Simulation summary

| Compound | Space group | System | Theory | Remark | Result | experiment |
|---|---|---|---|---|---|---|
| Cd4As2Br3 | Pa-3 | - | HSEsol | - | theoretical min. direct gap 1.81 eV | - |
| spinel iron chromium sulfide | - | - | PBE+D3 | D3 may have made this false | ΔEf -0.75 eV/atom | formation enthalpy -488 kJ/mol (at 298 K, by galvanic cell measurements) |
| Ta2NiS5 | Cmcm | - | revPBE | it relaxed far from the starting structure | a-axis lattice constant 3.455 Å; lattice constant b 17.326 Å; cell length c 15.297 Å | a = 3.415, b = 12.146, c = 15.097 Å (orthorhombic, earlier experimental structure determination, on the paper's own axes) |
| TbB4 | P4/mbm | - | HSEsol | - | c33 475 GPa; c44 125 GPa; c66 146 GPa | - |
| LaB6 (lanthanum hexaboride) | Pm-3m | - | DFT (PBEsol) | - | modulus of elasticity in shear (isotropic) 134 GPa; polycrystalline Young's modulus E 322 GPa; ν_iso 0.204; c11 489 GPa; c12 27.0 GPa; c13 27.0 GPa | Young's modulus 478 GPa (CaB6 type), Poisson's ratio 0.2, C11 453 GPa, C12 18.2 GPa (single crystal, 300 K, sound velocity) |
| orpiment (arsenic trisulfide) | - | - | PBE0 | - | characteristic Debye temperature Θ 131 K | As2S3 (amorphous): Debye temperature 171 K (from elastic constants, sound velocities) |
| LaSbS2Br2 | P2_1/c | - | DFT (PBEsol) | - | volume 27.3 Å^3/atom | volume 28.48 Å³/atom (diffraction) |
| calcium metagermanate perovskite | Pnma | - | revTPSS | - | theoretical min. direct gap 2.47 eV | - |
| rock-salt strontium sulfide | Fm-3m | - | PBE+D3 | - | volume 26.8 Å^3/atom | volume 27.27 Å³/atom (diffraction) |
| IrSe2 (iridium diselenide) | Pnma | - | MS2 | - | volume 19.4 Å^3/atom | volume 19.35 Å³/atom (diffraction) |
| GdB6 (gadolinium hexaboride) | Pm-3m | - | revPBE | - | c33 448 GPa; c44 49.8 GPa; c66 49.8 GPa | C44 42 GPa (single crystal, 200 K, ultrasonic) |
| Cs2AgBiBr6 | Fm-3m | - | revPBE | - | c33 18.8 GPa; c44 6.1 GPa; c66 6.1 GPa | C44 10.1 GPa (single crystal, 293 K, Brillouin light scattering) |
| wulfenite (PbMoO4) | I41/a | - | DFT (PBE) | without LO-TO splitting | ω_max(Γ) 856 cm⁻¹ | highest zone-centre phonon 866 cm⁻¹ (powder, Raman) |
| Li2In2SiS6 | Cc | - | vdW-DF-cx | - | theoretical min. direct gap 2.10 eV | band gap 3.61 eV (powder) |
| tetragonal molybdenum disilicide | - | - | PET-OMat (a learned potential that was trained on PBE), at its own relaxed structure and not DFT's | - | ΔEf -0.49 eV/atom | formation enthalpy -132 kJ/mol (298 K, Knudsen effusion) |
| rock-salt CsF | Fm-3m | on the r2SCAN structure | an optimally tuned hybrid with spin-orbit coupling | - | theoretical Eg 9.74 eV | band gap 9.8 eV (single crystal, direct) |
| 7M-calcium pyrotantalate | - | - | HSE06 hybrid DFT | - | theoretical Eg 4.94 eV | - |
| KEuGeS4 | P2_1 | - | LAK | - | ΔEf -1.28 eV/atom | - |
| ZnCo2O4 (zinc cobaltite) | Fd-3m | - | r2SCAN meta-GGA | - | a-axis lattice constant 8.073 Å | a = 8.047 Å (spinel) |
| cubic BaSnO3 | Pm-3m | - | AM05 | - | K0 147 GPa | bulk modulus 146 GPa (cubic, ceramic) |
| tetragonal potassium superoxide | I4/mmm | - | HSE06+D3 | - | theoretical Eg 2.25 eV | - |
| γ-copper(I) bromide | - | - | rVV10 | - | modulus of elasticity in shear (isotropic) 9.80 GPa; polycrystalline Young's modulus E 27.5 GPa; ν_iso 0.401; c11 53.5 GPa; c12 42.9 GPa; c13 42.9 GPa | C11 43.5 GPa, C12 34.9 GPa |
| SeCl4 (selenium tetrachloride) | C2/c | - | BEEF-vdW, with its ensemble's spread | - | ΔEf -0.47 eV/atom | formation enthalpy -189.54 kJ/mol, or -0.39289 eV/atom (298 K) |
| rhombohedral bismuth ferrite | R3c | - | r²SCAN+D3 | - | modulus of elasticity in shear (isotropic) 41.7 GPa; polycrystalline Young's modulus E 112 GPa; ν_iso 0.342; c11 234 GPa; c12 130 GPa; c13 55.3 GPa | C11 215 GPa (by acoustic pump-probe spectroscopy, on a single crystal) |